DFT results

According to DFT (PBEsol), MoW2 [P-3m1] has a calculated band gap of 0.00 eV.
According to DFT-LDA, a (1 1 0) slab of HfN2OTi2 [I4mm] (slab thickness = 8.6 Å) has a calculated band gap of 0.00 eV.
At the HSE06@PBE level, a (110) film of AlP (thickness: approx. 10 Å) shows a calculated band gap of 1.68 eV.
At the r²SCAN+rVV10 level, a (11-20) film of GaLiS2 (thickness ≈ 8 Å, indices referred to the ordered cell, Te substituted for the outermost S) shows a calculated band gap of 2.09 eV.
At the HSE06 hybrid DFT level, a (110) film of CaTe (about 9 Å thick, with magnesium in place of the outermost calcium) shows a calculated band gap of 1.62 eV.
According to PBE+D3, CaCdBr4 [P2/m] has a calculated band gap of 3.01 eV.
According to HSE06@PBE, the (010) surface of SbPO4 [P21/m] (18.2 Å film) has a calculated band gap of 4.91 eV.
According to HSE06 hybrid DFT, In3PAsSb [Imm2] has a calculated band gap of 0.72 eV.
At the PBE0@PBE level, a (1 0 0) slab of Se5Te [C2] (slab thickness = 5.3 Å) shows a calculated band gap of 1.50 eV.
According to DFT-LDA, orthorhombic N2SiZn [Pna21] has a calculated band gap of 3.76 eV.
At the r²SCAN+rVV10 level, a (1 1 0) slab of Co [Fm-3m] (slab thickness = 5.0 Å) shows a calculated band gap of 0.00 eV. Measurements on bulk Co (A1, Fm-3m) find a band gap of 0 eV (metallic, no gap).
At the PBE+D3 level, a (11-20) slab of ordered Cd0.5Zn0.5Te [P3m1] (slab thickness = 6.7 Å) shows a calculated band gap of 1.93 eV.
According to r2SCAN meta-GGA, Be [P63/mmc] has a calculated band gap of 0.00 eV. In the lab, it shows a band gap of 0 eV (a metal, no gap).
At the DFT (PBE) level, orthorhombic GeSr2 [Pnma] shows a calculated band gap of 0.39 eV.
At the HSE06@PBE level, a (11-20) slab of N2NaTa [R-3m] (slab thickness = 7.8 Å) shows a calculated band gap of 2.09 eV.
At the DFT (PBE) level, the (100) surface of monoclinic AlGaO3 [C2/m] (10.4 Å film) shows a calculated band gap of 2.58 eV. Experiment gives AlGaO3 (alloy, R-3c) a band gap of 6.45 eV (film, XPS energy-loss onset).
At the DFT (PBEsol) level, a (0001) slab of D019 InTi3 [P63/mmc] (slab thickness = 9.5 Å) shows a calculated band gap of 0.00 eV.
According to DFT-LDA, a sheet of ordered GaSe0.5S0.5 [P3m1] (1L) has a calculated band gap of 2.33 eV.
According to HSE06@PBE, a (110) film of ZnO (about 10 Å thick) has a calculated band gap of 2.70 eV.
According to HSE06 hybrid DFT, CuP2RbTi [P-4m2] has a calculated band gap of 1.35 eV.
According to HSE06 hybrid DFT, Pb6S3SeTe2 [C2/m] has a calculated band gap of 0.98 eV.
According to DFT (PBEsol), a (1 1 1) slab of Au3Cu [Pm-3m] (slab thickness = 6.9 Å) has a calculated band gap of 0.00 eV. As measured, bulk Au3Cu (ordered L1_2, Pm-3m) has a band gap of 0 eV (metallic, no gap).
At the DFT-LDA level, a sheet of TaSnSe4 [P2/m] (4 layers) shows a calculated band gap of 0.00 eV.
At the r2SCAN meta-GGA level, a (11-20) slab of NiO6P2 [P-31m] (slab thickness = 9.0 Å) (remark: not the ground state) shows a calculated band gap of 2.38 eV.